First-principles data

r²SCAN with independent particles and HSE06's gap, at 589 nm predicts that B4P4N4Se3 (P3) has an optical birefringence at λ = 589 nm (provided ħω is below the direct bandgap) of 0.037 and a sub-direct-gap refractive index n(589 nm) of 1.95.
DFT (r2SCAN) predicts that NaNbSe2 (P63/mmc) has a computed direct band gap of 1.31 eV.
vdW-DF3-opt2 gives hypochlorous anhydride (I41/amd) an E_f of 0.0 eV/atom.
r²SCAN+rVV10 gives Ta5O11 (P-4m2) a second-highest principal plasma energy divided by the highest of 1.
r²SCAN, for the best-conducting or the mean polarisation predicts that Ta2CN (R-3m) (remark: above a zero of ε1 at 3.58 eV that is too damped to count) has an energy of the lowest-lying plasmon mode for the most conducting or the mean polarization of 19.57 eV.
phonons at Γ and the response to a field (r²SCAN+D4) gives YHI2 (P63/mmc) an ε_s (AMSET input) of 7.7 and an effective polar phonon energy of 33 meV.
Experiment gives YPd2Si2 (I4/mmm) a superconducting temperature of 0.46 K. isotropic Eliashberg theory in r²SCAN gives YPd2Si2 (I4/mmm) a superconducting critical temperature T_c from the isotropic Eliashberg equations of 0.2 K.
DFT (r2SCAN) gives Y3GePo2 (P-3m1) a r2SCAN plasma frequency of 3.56 eV, a line resistivity at 8 nm linewidth and 300 K (square cross-section, r2SCAN) of 71.5 micro-ohm cm, a phonon contribution to the resistivity at 77 K (Ziman formula, r2SCAN meta-GGA) of 7.65 micro-ohm cm, a r2SCAN phonon-limited TCR at room temperature of 0.35 % per K, a Drude mean free time of electrons at room temperature from the r2SCAN functional of 10.2 fs and a resistivity anisotropy ρ_max/ρ_min (r2SCAN) of 1.03.
r²SCAN+rVV10 gives (H3O)Ge2HBr2 (P3m1) a volume per atom of 18 A^3/atom.
DFT (r2SCAN) predicts that SrSn4As5 (R-3m) has a bandwidth of hyperbolic dispersion of 0.14 eV, a metric chroma (C*) of 3, a lightness L* of 80, an a* (CIE 1976 L*a*b*) of 0.00, a b* component in CIE L*a*b* color space of -3 and a lowest plasma energy ħω_p over all polarisations of 1.81 eV.
DFT (r2SCAN) gives SrHgO2 (R-3m) a crystal density of 6.58 g/cm^3, an energy relative to competing phases of -161 meV per atom and an E_coh of 3.84 eV/atom.
r²SCANh predicts that LiCa3NbN4 (Pnna) has a volume per atom of 14 A^3/atom.